| crystal | symmetry | system | theory | remark | result | observed |
|---|---|---|---|---|---|---|
| Ba<sub>2</sub>Cu<sub>2</sub>O<sub>3</sub> | C2/m, no. 12 | - | MACE-MPA-0 (machine-learned potential) | without LO-TO splitting | ω<sub>max</sub>(Γ) 740 1/cm | - |
| PbSnO<sub>3</sub> (lead metastannate) | R-3c, no. 167 | aluminum atom occupying a tin lattice site, 1/6 substitution | DFT-HSE06 | - | theoretical maximum gap around the Fermi energy 3.167 eV; theoretical occupied-unoccupied gap 0.000 eV | undoped PbSnO3 (Fd-3m): band gap 2.8 eV (powder, UV-vis diffuse reflectance) |
| MgHfN2 | R-3m | - | DFT (LDA) | doubtful: it includes the strain energy of another functional's geometry | formation enthalpy -2.04 eV atom⁻¹ | - |
| Pb<sub>2</sub>SnS<sub>3</sub> | Immm, no. 71 | (100) surface plane, 8.3 Å thick film | DFT-PBEsol | - | CBM depth below vacuum 3.46 eV | - |